DFT results

Zn2MgS2Se in I-4m2, #119 by DFT-PBEsol -> atomic volume 21 Å³ per atom
lanthanum scandate (LaScO3) in P-6m2, #187 by vdW-DF-C09 -> formation energy from the elements -3.4 eV/atom
body-centered cubic rubidium by PET-OMAD-S (machine-learned potential) -> C11 4.35 GPa, C12 4.26 GPa, C44 1.75 GPa; vs experimental value: C11 2.96 GPa (single crystal, 298 K), C12 2.44 GPa (bcc), C44 1.7 GPa (bcc, 298 K)
cubic zinc selenide by DFT-PBEsol -> me* 0.09 m0; vs experimental value: electron mass 0.13 m_e
SnAuLi2 in F-43m, #216, at 16 GPa by DFT-PBEsol -> B0 139 GPa
wurtzite BP in P63mc, +0.8% biaxial strain in the (11-20) plane by MACE-MPA-0+D3(BJ) (machine-learned potential) -> strain energy 1.586 meV/atom, average in-plane stress (σxx + σyy)/2 (tensile > 0) 2.738 GPa
c-boron nitride, at 4 GPa by DFT-PBEsol -> lattice parameter a 3.595 Å, calculated density 3.547 g cm⁻³, mean nearest-neighbour (NN) spacing 1.557 Å, shortest center-to-vertex distance in the B coordination polyhedron 1.557 Å, first-shell B bond distance (max.) 1.557 Å, volume change -1.014 %; vs experimental value: BN (cubic (fcc), F-43m) at ambient pressure: a = 3.615 Å; BN (cubic (β), F-43m) at ambient pressure: density 3480 kg/m³
NaCl-type lanthanum monotelluride, at 4.5 GPa by DFT (r2SCAN) -> conduction-electron mean free path at 300 K 6.061 nm
ordered Ga0.5Al0.5As in P3m1, #156, uniaxial strain ∥ [0001]: +3.6% by DFT-PBEsol -> strain energy 12.12 meV/atom, uniaxial stress (tension positive) 4.674 GPa
CdKSb in P4/nmm, #129 by PET-OMAD-S (machine-learned potential) -> Hill shear modulus 12.80 GPa, Young's modulus (Voigt–Reuss–Hill average) 32.35 GPa, C11 49.38 GPa, C12 10.37 GPa, C13 13.34 GPa, C33 34.38 GPa
palladium (Pd) in Fm-3m, #225, uniaxial strain ∥ [001]: +1.2% by DFT (r2SCAN) -> ab-plane electron-phonon resistivity at 300 K 9.777 μΩ·cm, ρc (phonon-limited, 300 K) 9.620 μΩ·cm, λe-ph 0.401, conduction-electron mean free path at 300 K 7.692 nm; vs experimental value: unstrained Pd (Fm-3m): resistivity 10.54 μΩ cm (polycrystal, 293 K, handbook value), resistivity 10.8 μΩ cm (bulk value)
lanthanum hexaboride (LaB6) in Pm-3m, #221 by DFT-PBEsol -> calculated density 4.800 g cm⁻³, mean nearest-neighbour (NN) spacing 1.847 Å, lattice parameter a 4.131 Å, ⟨dNN⟩ (La site, 24-fold coordination) 3.035 Å; vs experimental value: density 4.76 g/cm³ (cubic, 298 K), a = 4.153 Å (cubic hexaboride, 10 K, neutron powder diffraction)
body-centered cubic sodium, +0.5% equibiaxial strain in (110) by DFT-PBE -> average DOS within approximately ±0.2 eV of the Fermi level 0.457 states/eV per atom, average electron speed at the Fermi level 10.73 10⁵ m/s, Drude plasma energy ħω_p averaged over directions 6.019 eV, directionally averaged resistivity–mean free path product 14.04 10⁻¹⁶ Ω m²; vs experimental value: unstrained Na (bcc, Im-3m): plasma energy 5.71 eV (optical)
AlAg2Ni in F-43m, #216 by DFT (r2SCAN) -> calculated band gap Eg 0.0 eV
CsCl-type ruthenium aluminide, uniaxial strain ∥ [110]: -1.6% by DFT-PBEsol -> λe-ph 0.366, conduction-electron mean free path at 300 K 8.913 nm
LiMgAs in F-43m, at 20 GPa by GW (G₀W₀@PBEsol) -> calculated band gap Eg 1.8 eV